spinel Tm2CdS4 by OFR2 → E_form -1.8 eV atom⁻¹
Lu2O3 (Ia-3) by optB88-vdW → calculated band gap Eg 3.6 eV [observed: band gap 5.5 eV]
monoclinic violet tungsten oxide (W18O49) (P2/m) by vdW-DF2 → E_form -2.5 eV atom⁻¹ [observed: formation enthalpy -13800 kJ/mol, or -2.13 eV/atom (monoclinic)]
Cs2CO3 (P21/c) by r2SCAN+D3 → average volume per atom 21 Å³/atom [observed: volume 21.21 Å³/atom (diffraction)]
rock salt lithium bromide (Fm-3m), on the r2SCAN structure by r2SCAN with independent particles and HSE06's gap, at 589 nm → refraction index 1.85, refractive index anisotropy (Δn) 0.000 [observed: refractive index 1.783 (cubic, single crystal, at 589 nm, 298 K)]
fluorite cadmium fluoride (Fm-3m) by vdW-DF3-opt2 → P-wave velocity 4.81 km s⁻¹, transverse sound speed cT 2.20 km s⁻¹, Debye temperature 306 K [observed: longitudinal speed of sound 4.838 km/s (fluorite, 295 K, Hill average of single-crystal constants, ultrasonic pulse), transverse speed of sound 2.26 km/s (fluorite, 295 K, Hill average of single-crystal constants, ultrasonic pulse), Debye temperature 322.7 K (fluorite, 295 K, from elastic constants, Hill average of single-crystal constants, ultrasonic pulse)]
monoclinic gold monoselenide (AuSe) (C2/m) by HSE06, corrected for spin-orbit coupling → E_form -0.1 eV atom⁻¹ [observed: formation enthalpy -7.9 kJ/mol (monoclinic, 298 K)]
cubic neodymium hexaboride (NdB6) (Pm-3m) by DFT (PBE) (remark: 4f levels left out) → calculated band gap Eg 0.0 eV
trigonal iron(II) bromide (FeBr2) (P-3m1) by revTPSS → average volume per atom 33 Å³/atom [observed: volume 25.63 Å³/atom (293 K, diffraction)]
orthorhombic CuSe3Br (Pmna) by HSEsol → E_form -0.2 eV atom⁻¹
LuCo3B2 (P6/mmm) by HSE06+D3 → unit-cell edge length a 4.973 Å, c 2.931 Å [observed: a = 4.959, c = 3.035 Å (298 K)]
monoclinic thallium mercury selenide Tl2Hg3Se4 (C2/c) by HSE06+D3 → average volume per atom 27 Å³/atom [observed: volume 27.26 Å³/atom (293 K, diffraction)]